Computed values

formula	symmetry	system	functional	remark	result	measured
quartz (silica)	P3221	-	PBE0@PBE	-	computed energy band gap 8.56 eV	band gap = 9.0 eV (quartz, approximate)
MgSn2ZnO4	P4/nmm	P = 1 GPa	LDA	-	hole eff. mass (directional harmonic avg.) 0.668 m0	-
CaBGeP	P4/nmm	-	GGA-PBEsol	-	volumetric mass density 3.615 g/cm^3; mean nearest-neighbour distance 2.229 angstrom; unit-cell edge length a 3.984 angstrom; c-axis lattice parameter 8.942 angstrom; first-shell ⟨d⟩ at the P site 1.889 angstrom	-
PdAu7	Cmmm	-	WC	-	formation energy -0.03 eV/atom	-
sodium peroxide	Immm	-	optB86b-vdW	-	computed minimum direct energy gap 2.104 eV	-
Ti3V2CN4	R-3m	uniaxial strain ε = -2.4% along [11-20]	GFN1-xTB (tight binding)	-	V/N 8.4 Å³ per atom	-
PbZnTe2	P-4m2	on the lattice of CdZnTe2	MACE-MPA-0 (machine-learned potential)	without LO-TO splitting	highest optical phonon frequency at Γ 202 cm⁻¹	-
cuprous aluminum tetrachloride	P2/m	-	PET-OMat-S+D3(BJ) (machine-learned potential)	-	V/N 20.5 Å³ per atom	CuAlCl4 (Pna21): volume = 25.06 Å³/atom (293 K, diffraction)